When Hf2TiS4Se2 (space group P-3m1) is calculated with HSE06+D3(BJ), the ΔEf is -1.6 eV atom⁻¹.
We ran PBEsol on Sr2Ca2Mg (space group I4/mmm) and found that its ΔEf is 0.0 eV atom⁻¹.
We ran HSE06 on the (11-20) surface of CuFeSb (space group R3m) (6.1 Å film) and found that its calculated E_gap is 0.0 eV.
When the (11-20) facet of rhombohedral ordered MgSe0.5Te0.5 (space group R3m, rhombohedral) (6.6 Å thick film) is calculated with revTPSS, the electron affinity χ is 3.2 eV.
We ran TASK on a neutral H interstitial defect in monoclinic Nb2TaV2C5 (space group C2/m, monoclinic) (simulation box of 30 atoms) and found that its mean density of states in a window of roughly ±0.4 eV centred on EF is 0.376 states/eV per atom.
We ran PBEsol on a Ti-on-Sc substitution in tetragonal AlNb2Sc (space group P4/mmm, tetragonal) (substitution level 1/8) and found that its substitutional energy is -0.2 eV.
We ran r²SCAN on Ru substituting for In in Ni3In (space group Pm-3m) (12.5% Ru) and found that its mean density of states in a window of roughly ±0.4 eV centred on EF is 0.747 states/eV per atom, its degree of spin polarisation around EF is -39.26 %, its total magnetization of the cell is 10.56 Bohr magnetons and its maximum local spin moment is 1.470 Bohr magnetons.
When a Ru-on-Ti substitution (next to 4 C and 2 N) in tetragonal Ti3HfC2N2 (space group P4/mmm, tetragonal) (substitution level 1/12) is calculated with r²SCAN, the mean density of states in a window of roughly ±0.4 eV centred on EF is 0.323 states/eV per atom.
When a neutral Mn vacancy in a sheet of MnAsSe4 (simulation box of 36 atoms) is calculated with PBEsol, the E_vac − EF is 5.5 eV.
When a sheet of PbO (space group P63mc) (2 layers) is calculated with HSE06, the calculated smallest direct gap is 3.046 eV and the orientationally averaged effective hole mass (harmonic average) is 2.983 m₀. Experiment gives bulk PbO (P4/nmm) a smallest direct gap of 2.84 eV (300 K, optical absorption).
We ran r2SCAN+D3(BJ) on a sheet of monoclinic Bi2BaO4 (space group C2/m, monoclinic) (1-layer slab) and found that its ionisation energy is 5.0 eV.
We ran rev-vdW-DF2 on a Sb-on-Bi substitution in cubic BiPtSe (space group P2_13, cubic) (substitution level 1/8) and found that its mean density of states in a window of roughly ±0.4 eV centred on EF is 0.429 states/eV per atom.